Calculated properties

Within LDA, Bi2 S3 Sb2 Te3 [Cm] (-1% biaxial strain parallel to (010)) (remark: doubtful: the gap is so narrow that the bands may be inverted) is found to have a hole mass (harmonic mean over directions) of 0.128 m_e.
CsLuSeTe [Pmm2] was studied in LAK (remark: doubtful: it includes the strain energy of another functional's geometry), where its energy of formation equals -1.43 eV per atom.
Ti3TaNb2C6 [P2/m] (+3% shear strain between [100] and [001]) was studied in GGA-PBE, where its density of states within about 0.4 eV of the Fermi level equals 0.304 states/eV per atom.
Within GGA-PBEsol, Ga1 In3 N4 [Cm] (+1.2% biaxial strain parallel to (100)) is found to have a longest distance from Ga to its first shell of neighbours of 2.051 Å and a strain normal to the (100) plane of -0.855 %.
Within GLLB-SC, Mg1 O2 Zn1 [Cm] (-3% strain applied along the [100] axis) is found to have a calculated band gap of 4.25 eV. As measured, Mg1 O2 Zn1 (alloy, P63mc) has a band gap of 4.5 eV (film).
Ba1 Hf2 O6 Pb1 [P4/mmm] was studied in GGA-PBEsol, where its elastic constant C33 equals 353.2 GPa, its elastic constant C44 equals 80.42 GPa, its Poisson's ratio (Hill average) equals 0.265, its longitudinal speed of sound in a polycrystal equals 5.733 km/s, its transverse speed of sound in a polycrystal equals 3.240 km/s and its elastic Debye temperature equals 444.1 K.
TiSiC2 [P63mc] was studied in GGA-PBE, where its density equals 3.507 g/cm³, its mean distance to the nearest neighbour equals 1.940 Å, its lattice constant a equals 3.193 Å, its lattice constant c equals 10.72 Å and its mean distance from the Ti site to its 4 nearest neighbours equals 2.026 Å.
Within optB88-vdW, Hf3ZrO8 [Cmmm] (remark: doubtful) is found to have a hole mass (harmonic mean over directions) of 0.735 m_e.
MnZnCr4O8 [I-4m2] was studied in PBE+U, where its volume equals 11.1 Å³ per atom.
Ga1 N4 Sc3 [R-3m] was studied in GGA-PBE, where its volume equals 11.1 Å³ per atom.
layered hexagonal ScN (-1% strain applied along the [0001] axis) was studied in GGA-PBEsol (remark: doubtful), where its mean electronic relative permittivity equals 8.283 and its long-wavelength refractive index (mean over directions) equals 2.878. In experiments on ScN (Fm-3m), the electronic permittivity is 8.3 (film, spectroscopic ellipsometry). In experiments on unstrained ScN (Fm-3m), the refractive index is 2.46.
α-PbO [P4/nmm] (+2.25% biaxial strain in the (001) plane) was studied in rev-vdW-DF2, where its lowest optical phonon at the zone centre (negative if imaginary) equals 81.16 cm⁻¹.
Within GGA-PBEsol, Cu2 P1 S2 Sc1 [I4/mmm] (-1% strain applied along the [100] axis) is found to have a density of states within about 0.2 eV of the Fermi level of 0.722 states/eV per atom and an energy relative to the unstrained cell of 0.727 meV/atom.
Al1 Cr2 Sn1 Ti4 [R-3m] was studied in optB86b-vdW, where its volume equals 15.4 Å³ per atom.
S5 Se3 Sn4 [P3m1] was studied in PBEsol0, where its calculated band gap equals 1.59 eV. When SnS1.25Se0.75 (alloy, P-3m1) is measured, the optical gap is 1.71 eV (300 K, piezoreflectance).
Within r²SCAN, Ba1 Te2 [I4/mcm] (-1% biaxial strain parallel to (001)) is found to have a mean electron mass of 0.39 electron masses.